First-principles data

- tetragonal HoNiB4 (#139): PBE formation energy from the elements -0.58 eV per atom
- rhombohedral KMn8O13 (#148): PBE+U formation energy from the elements -1.95 eV per atom
- MoTe2, nanosheet, -2.4% biaxial strain in its plane: PBE average nearest-neighbor distance 2.715 Å, vertical distance between the top and bottom atoms 3.678 Å, smallest first-neighbour distance of tellurium 2.715 Å, longest Te–neighbour distance in the first coordination sphere 2.715 Å
- tetragonal YScAs2 (#123): PBE calculated E_gap 0.00 eV
- tetragonal ordered Sn0.75Si0.25 (#115): PBEsol elastic stiffness constant C44 33.07 GPa
- tetragonal Ba2TiNbO6 (#123), at 7.5 GPa: PBEsol lattice constant a 3.977 Å, cell parameter along the c axis 7.937 Å, volumetric mass density 6.765 g/cm3, average nearest-neighbor distance 2.137 Å, smallest first-neighbour distance of titanium 1.972 Å, longest Ti–neighbour distance in the first coordination sphere 1.989 Å
- alpha-WO3 (#129), -3% biaxial strain in the (001) plane: PBE volume per atom 14.0 Å³ per atom [experimental value: unstrained WO3 (P4/nmm): volume 13.83 Å³/atom (diffraction)]
- CdI2-type SnSe2, +1% biaxial strain in the (0001) plane: GW (G0W0@PBE) calculated E_gap 0.61 eV [experimental value: unstrained SnSe2 (1T layered hexagonal (trigonal), P-3m1): band gap 1.0 eV (optical absorption)]
- LaIrSi3 (I4mm), -1.5% biaxial strain in the (110) plane: MACE-MPA-0 (machine-learned potential) elastic strain energy 6.035 meV/atom, mean biaxial stress (tension positive) -3.529 GPa
- rhombohedral CoNi3Si4 (#146), +2% uniaxial strain along [0001]: PET-MAD-S 1.6 (machine-learned potential) elastic strain energy 1.493 meV/atom, uniaxial normal stress (compression negative) 2.130 GPa
- Ba2SnTiO6 (Pmm2), at 3 GPa: PBE volume per atom 13.6 Å³ per atom
- CaPdF6 (R-3), -3% biaxial strain in the (0001) plane: MACE-MPA-0 (machine-learned potential) elastic strain energy 2.625 meV/atom, mean biaxial stress (tension positive) -0.774 GPa
- Hf2InC MAX phase: SevenNet-0 (machine-learned potential) volume per atom 17.9 Å³ per atom
- β-Si3N4, -0.5% biaxial strain in the (10-10) plane: PBE+D3(BJ) electron effective mass m* 0.50 m₀ [experimental value: Si3N4 (amorphous): electron mass 0.5 m_e (film, approximate value)]
- Al4PSb3 (Pmm2), +1% biaxial strain in the (001) plane: PBEsol (remark: doubtful) m_h* (harmonic average over directions) 0.351 m₀
- rhombohedral Zn7S4Se3 (#160): PBEsol+D3(BJ) volume per atom 19.9 Å³ per atom